Calculations on rutile cobalt fluoride with DFT (PBEsol) yield an incompressibility of 117 GPa. In experiments on it, the bulk modulus is 108.7 GPa.
With r2SCAN+U, we obtain for TbIG (terbium iron garnet) a cell volume per atom of 12.0 Å³/atom. In the lab, it shows a volume of 12.02 Å³/atom (diffraction).